Superconducting temperature, by material and method

SrPd2As2 (I4/mmm)
- lab: 0.92 K (from the jump in heat capacity, on a single crystal)
- calculated, r2SCAN, by Allen and Dynes formula: 1.8 K
- calculated, isotropic Eliashberg theory in PBEsol: 1.6 K
- calculated, r²SCAN: 1.5 K
- calculated, anisotropic Eliashberg theory in PBEsol: 2 K
- calculated, r2SCAN, by McMillan's formula: 1.7 K

YNiBC (P4/nmm)
- lab: 0.7 K
- calculated, r²SCAN: 0 K

YRuB2 (Pnma)
- lab: 7.8 K (LuRuB2 type)
- lab: 7.7 K (LuRuB2 type)
- calculated, isotropic Eliashberg theory in PBEsol: 17.1 K
- calculated, anisotropic Eliashberg theory in r2SCAN: 23.3 K
- calculated, anisotropic Eliashberg theory in PBEsol: 18.3 K
- calculated, isotropic Eliashberg theory in r2SCAN: 21.2 K

IrSn2 (Fm-3m)
- lab: 0.78 K
- calculated, r2SCAN, by Allen and Dynes formula: 0.76 K
- calculated, r2SCAN, by McMillan's formula: 0.75 K
- calculated, r²SCAN: 0.64 K
- calculated, PBEsol with spin–orbit coupling: 0.59 K
- calculated, PBEsol with spin–orbit coupling, by Allen and Dynes formula: 0.7 K

rock-salt TaC (Fm-3m)
- lab: 10.35 K (B1 (NaCl))
- lab: 10.3 K
- lab: 10.4 K (NaCl type, 0.5% vacancies)
- lab: 10 K (approximate value)
- calculated, PBEsol with spin–orbit coupling, by Allen and Dynes formula: 9.5 K
- calculated, r2SCAN, by McMillan's formula: 13 K
- calculated, r²SCAN: 11 K
- calculated, anisotropic Eliashberg theory in r2SCAN: 11.7 K
- calculated, PBEsol with spin–orbit coupling, by McMillan's formula: 9.1 K

LaIn3 (Pm-3m)
- lab: 0.71 K
- lab: 0.7 K (L1_2)
- calculated, r²SCAN: 1.4 K
- calculated, isotropic Eliashberg theory in PBEsol: 0.6 K
- calculated, r2SCAN, by McMillan's formula: 1.5 K
- calculated, isotropic Eliashberg theory in r2SCAN: 1.4 K
- calculated, anisotropic Eliashberg theory in PBEsol: 0.6 K

inverse perovskite La3InO
- lab: 10 K (perovskite)
- calculated, isotropic Eliashberg theory in r2SCAN: 0 K
- calculated, anisotropic Eliashberg theory in PBEsol: 0 K
- calculated, isotropic Eliashberg theory in PBEsol: 0 K
- calculated, anisotropic Eliashberg theory in r2SCAN: 0 K

CrB-type WB
- lab: 2.8 K (by magnetic measurements)
- calculated, anisotropic Eliashberg theory in r2SCAN: 6 K
- calculated, Eliashberg theory (on r2SCAN's linear response, with PBEsol's spin-orbit correction), by isotropic Eliashberg theory: 6.3 K
- calculated, PBEsol with spin–orbit coupling: 5.9 K
- calculated, r²SCAN: 5.7 K
- calculated, isotropic Eliashberg theory in PBEsol: 5.4 K

L12 NbRu3 (Pm-3m)
- lab: 16 K (cubic, synthesised at 10 GPa, 1350 C)
- calculated, r2SCAN, by Allen and Dynes formula: 8.1 K
- calculated, isotropic Eliashberg theory in PBEsol: 6.6 K
- calculated, r²SCAN: 7.6 K
- calculated, r2SCAN, by McMillan's formula: 7.8 K
- calculated, anisotropic Eliashberg theory in PBEsol: 7.1 K

PtPb4 (P4/nbm)
- lab: 2.8 K (tetragonal, related to C16)
- lab: 2.7 K (roughly)
- calculated, anisotropic Eliashberg theory in r2SCAN: 3.5 K
- calculated, isotropic Eliashberg theory in r2SCAN: 3.5 K

NbSiAs (P4/nmm)
- lab: 8.2 K
- calculated, anisotropic Eliashberg theory in PBEsol: 0 K
- calculated, isotropic Eliashberg theory in PBEsol: 0 K
- calculated, r²SCAN: 0 K
- calculated, anisotropic Eliashberg theory in r2SCAN: 0 K
- calculated, isotropic Eliashberg theory in r2SCAN: 0 K

Nb3Ir (Pm-3n)
- lab: 1.9 K (A15)
- lab: 1.76 K (A15)
- calculated, r2SCAN, by Allen and Dynes formula: 1.3 K
- calculated, PBEsol with spin–orbit coupling, by Allen and Dynes formula: 6.9 K
- calculated, r²SCAN: 1.2 K
- calculated, PBEsol with spin–orbit coupling: 6.4 K
- calculated, Eliashberg theory (on r2SCAN's linear response, with PBEsol's spin-orbit correction), by isotropic Eliashberg theory: 2 K

hexagonal close-packed Ru
- lab: 0.49 K (zero field)
- lab: 0.48 K (hcp)
- lab: 0.5 K (hexagonal)
- lab: 0.47 K (natural isotopic composition)
- calculated, isotropic Eliashberg theory in r2SCAN: 1.4 K

Nb5Sb4 (I4/m)
- lab: 8.6 K
- calculated, PBEsol with spin–orbit coupling: 0 K
- calculated, anisotropic Eliashberg theory in r2SCAN: 0.2 K
- calculated, r²SCAN: 0.13 K
- calculated, r2SCAN, by Allen and Dynes formula: 0.16 K
- calculated, r2SCAN, by McMillan's formula: 0.16 K

ε-TaN (P-62m)
- lab: 1.8 K (ε, hexagonal)
- calculated, Eliashberg theory (on r2SCAN's linear response, with PBEsol's spin-orbit correction), by isotropic Eliashberg theory: 0 K
- calculated, r²SCAN: 0 K
- calculated, PBEsol with spin–orbit coupling: 0 K

LaRu2As2 (I4/mmm)
- lab: 7 K (the onset of the transition, by magnetic susceptibility, on a polycrystal)
- calculated, r2SCAN, by McMillan's formula: 6.1 K
- calculated, r2SCAN, by Allen and Dynes formula: 6.8 K
- calculated, anisotropic Eliashberg theory in r2SCAN: 6.9 K
- calculated, isotropic Eliashberg theory in r2SCAN: 6.2 K
- calculated, r²SCAN: 6.2 K